Simulation summary

AgIn2F7 in No. 166, uniaxial strain ε = -0.75% along [0001] by r²SCAN → theoretical minimum direct band gap 1.065 eV
BaCa3Mg4P4H4 in No. 107 by PET-OMAD-S (machine-learned potential) → single-crystal elastic constant C44 26.69 GPa, VRH Poisson's ratio 0.237, longitudinal acoustic velocity (polycrystalline average) 5.322 km/s, isotropic aggregate V_S 3.125 km/s, θ_D from elastic constants 393.8 K
Mn3Cu11 in No. 12 by SevenNet-l3i5 (machine-learned potential) → minimum optical phonon frequency ω_min at the Γ point (imaginary modes negative) 55.14 cm^-1
Cr2Br7Cl in No. 8 by r²SCAN+rVV10 → average Cr-site bond length (7 nearest neighbors) 2.610 angstrom
Mo5Ni2 in No. 12, 9 GPa by r²SCAN → mean density of states in a window of roughly ±0.2 eV centred on E_F 0.756 states/eV per atom
C4H3F2N in Pbca, at 3 GPa by vdW-DF3-opt1 → average volume per atom 8.5 Å³/atom [experiment: C4H3F2N (Pbca) at ambient pressure: volume 10.40 Å³/atom (120 K, diffraction)]
Mg3Cd2BeSe6 in No. 156 by SG4 → m_h* (harmonic average over directions) 0.400 m₀, G_VRH 13.91 GPa, isotropic Young's modulus in the Voigt–Reuss–Hill (VRH) scheme 38.29 GPa, single-crystal elastic constant C11 66.98 GPa, single-crystal elastic constant C12 42.25 GPa
Mo3Al2C in No. 213, uniaxial strain ε = +0.8% along [111] by PET-MAD-S 1.6 (machine-learned potential) → strain energy 0.841 meV atom⁻¹, stress along the uniaxial loading direction (positive for tension) 2.568 GPa
Ga5NPAs3 in No. 8, 4 GPa by HSE06 → unit-cell parameter a 12.49 angstrom, lattice parameter b 3.776 angstrom, c-axis lattice parameter 9.228 angstrom, theoretical density 5.459 g/cm3, average nearest-neighbor distance 2.209 angstrom, shortest N–neighbor distance in the first coordination shell 1.953 angstrom
SrPb2Te3 in No. 164 by SCAN → strong-absorption edge at α = 10 × 10⁴ cm⁻¹ 2.022 eV, reflectivity R(λ = 589 nm) 47.04 %, refractive index n (λ = 589 nm) 5.264, extinction coefficient k at 589 nm 0.720, refractive index n (λ = 193 nm) 0.875, extinction coefficient k at 193 nm 1.281
Pd8Ni3Pt in No. 1, uniaxial strain ε = +0.8% along [100] by PBEsol → mean density of states in a window of roughly ±0.4 eV centred on E_F 1.594 states/eV per atom, spin polarization near the Fermi level -42.09 %, highest spin magnetic moment among all atomic sites 0.936 Bohr magnetons, strain energy 0.303 meV atom⁻¹, stress along the uniaxial loading direction (positive for tension) 0.931 GPa
SrSiOSe2 in P212121 by r²SCAN+rVV10 → average volume per atom 23.0 Å³/atom
CaCr2S4 in P2/m, spins parallel by AM05 → total magnetic moment per atom 0.86 Bohr magnetons per atom
TiNb2Al in No. 131, cell parameters taken from TiNb2Sn by HSE06 → theoretical energy gap 0.00 eV
LaAuPb in P63mc by MACE-MPA-0 (machine-learned potential) → average volume per atom 27.6 Å³/atom
CCl4 in No. 121 by HSE06+D3 → theoretical energy gap 6.19 eV